C<sub>6</sub>H<sub>3</sub>Cl<sub>3</sub> (space group C2/c) was studied in rVV10, where its hole conductivity effective mass (directional harmonic mean) equals 1.826 m₀. Within HSE06 hybrid DFT, Cu<sub>2</sub>ZnCdGa<sub>2</sub>S<sub>6</sub> (space group P1) (ε<sub>biax</sub> = +2.4% in the (001) plane, all other strains zero) is found to have a mean nearest-neighbour distance of 2.334 Å, a d<sub>min</sub>(Cd–first shell) of 2.500 Å and a longest Cd–X distance (X = first-shell neighbor) of 2.643 Å. Within r2SCAN meta-GGA, Cs2BaIrO4 (space group I-4m2) (remark: not the ground state) is found to have a largest on-site spin moment of 1.675 Bohr magnetons. Within HSE06 hybrid DFT, Ir<sub>3</sub>NiSi<sub>2</sub> (space group I-42d) (remark: doubtful: it includes the strain energy of another functional's geometry) is found to have a formation enthalpy of -0.61 eV/atom. Within r2SCAN meta-GGA, RbAlP (space group C2/m) is found to have a density of 3.067 g/cm^3, a mean nearest-neighbour distance of 2.697 Å, a cell length a of 10.71 Å, a lattice constant b of 3.961 Å, a unit-cell edge length c of 8.432 Å and an angle β between the conventional lattice vectors a and c of 119.7 degrees. Within SCAN, NbRu4Ge3 (space group I4/mmm) is found to have an electronic DOS in a window of about ±0.2 eV centered on the Fermi energy of 0.824 states/eV per atom. NaPuCO5 (space group P63/mmc) (+2.4% biaxial strain in the (11-20) plane) was studied in LDA+U, where its magnetic moment per atom equals 0.38 Bohr magnetons per atom. Within HSE12, C<sub>14</sub>H<sub>8</sub>Se<sub>2</sub> (space group P2<sub>1</sub>/c) (in the C<sub>14</sub>H<sub>8</sub>S<sub>2</sub> lattice) is found to have a theoretical VBM–CBM gap of 3.26 eV. La2FeIr4Sn3 (space group P-4m2) was studied in GGA-PBEsol (remark: without LO-TO splitting), where its top zone-centre optical mode equals 230 cm⁻¹. Within EV93, La<sub>3</sub>Hg<sub>3</sub>Bi<sub>4</sub> (space group I-43d) is found to have an electronic DOS in a window of about ±0.4 eV centered on the Fermi energy of 0.608 states/eV per atom. Within rVV10, C<sub>6</sub>H<sub>2</sub>Br<sub>4</sub> (space group P2<sub>1</sub>/c) is found to have a formation enthalpy of -0.07 eV/atom. Within r2SCAN meta-GGA, In<sub>4</sub>GaAsSb<sub>4</sub> (space group Imm2) is found to have a V/N of 32.6 A^3/atom. Pd<sub>8</sub>TeSe (space group C2) ((001) in-plane biaxial strain of +1%) was studied in PBEsol+DMFT, where its largest local d moment surviving at long times in the paramagnet equals 0.040 Bohr magnetons, its largest instantaneous d-shell magnetic moment equals 0.707 Bohr magnetons and its QP mass enhancement equals 1.083. Experiment gives Au3Cu (Pm-3m) a volume of 17.07 Å³/atom (diffraction). Au3Cu (space group Pm-3m) was studied in r2SCAN meta-GGA, where its V/N equals 16.2 A^3/atom. Ba<sub>2</sub>MnS<sub>4</sub> (space group Fmmm) was studied in HSE06 hybrid DFT (remark: not the ground state), where its magnetic moment per atom equals 0.05 Bohr magnetons per atom. Ba<sub>2</sub>YZrO<sub>6</sub> (space group C2/m) (pressure: 15 GPa) was studied in r2SCAN meta-GGA, where its V/N equals 14.4 A^3/atom.